Simulation summary

TiVCr4 in F-43m
functional: DFT-PBEsol
volume per atom: 12.5 Å3/atom

cubic Sr6ZrSe8 (strontium zirconium selenide) in Fm-3m
functional: DFT-PBEsol
volume per atom: 30.6 Å3/atom

trigonal WSiGe in P3212
functional: DFT-HSE06
volume per atom: 14.1 Å3/atom

monoclinic ScBiSb2Se2Te4 in Pm
functional: SevenNet-0+D3(BJ) (machine-learned potential)
volume per atom: 29.4 Å3/atom

hcp Au, +0.5% uniaxial strain along [11-20]
functional: DFT-r2SCAN
volume per atom: 17.6 Å3/atom
lab value: unstrained Au (P63/mmc): volume = 17.77 Å³/atom (diffraction)

tetragonal ordered MgSe0.2Te0.8 in I-4m2
functional: DFT-PBEsol
volume per atom: 31.8 Å3/atom

LaYIrPd in F-43m
functional: OFR2
volume per atom: 21.6 Å3/atom

orthorhombic NiAl intermetallic in Pmmn
functional: PET-MAD-S 1.6 (machine-learned potential)
volume per atom: 12.1 Å3/atom
lab value: NiAl (Pm-3m): volume = 11.96 Å³/atom (diffraction)

monoclinic Ga2Se2S in Cm
functional: MACE-MPA-0+D3(BJ) (machine-learned potential)
volume per atom: 22.2 Å3/atom

tetragonal CaMgIn intermetallic in P4/nmm, at 2 GPa
functional: DFT-r2SCAN
volume per atom: 26.6 Å3/atom

sphalerite (ZnS), +3% uniaxial strain along [110]
functional: PET-MAD-S 1.6 (machine-learned potential)
volume per atom: 19.8 Å3/atom
lab value: unstrained ZnS (F-43m): volume = 19.78 Å³/atom (diffraction)

Sr2AuAs in Fm-3m
functional: optB88-vdW
volume per atom: 27.5 Å3/atom

orthorhombic Li2MgCl2Br2 in Cmmm
functional: DFT-r2SCAN
volume per atom: 21.5 Å3/atom

rhombohedral InAl3P2Sb2 in R3m, +0.5% biaxial strain in the (0001) plane
functional: DFT-PBEsol
volume per atom: 26.1 Å3/atom

rhombohedral CTe2 in R-3c
functional: rev-vdW-DF2
volume per atom: 34.2 Å3/atom

orthorhombic OsAu5 intermetallic in Cmmm
functional: DFT-HSE06
volume per atom: 16.9 Å3/atom

rhombohedral CsLaTe2 (cesium lanthanum telluride) in R3m, +1.2% uniaxial strain along [11-20]
functional: DFT-PBEsol
volume per atom: 42.0 Å3/atom

tetragonal Cu2InO4 (copper indium oxide) in I41/a
functional: DFT-r2SCAN
volume per atom: 10.3 Å3/atom

MgAcGeBr in R-3m, at 0.5 GPa
functional: r2SCAN+D3(BJ)-ATM
volume per atom: 30.2 Å3/atom

monoclinic Sr2Ca4Te5Se in C2/m
functional: DFT-PBEsol
volume per atom: 31.7 Å3/atom

VFeCoAl in F-43m
functional: DFT-PBEsol
volume per atom: 11.3 Å3/atom

LaAuSn in P63mc, -2% biaxial strain in the (0001) plane
functional: vdW-DF
volume per atom: 27.7 Å3/atom

monoclinic InAlSe3 (indium aluminum selenide) in C2/m, at 1.5 GPa
functional: HSE06+D3(BJ)
volume per atom: 24.2 Å3/atom

monoclinic Cu2Ga2Se3S in C2, at 4 GPa
functional: B1WC
volume per atom: 19.6 Å3/atom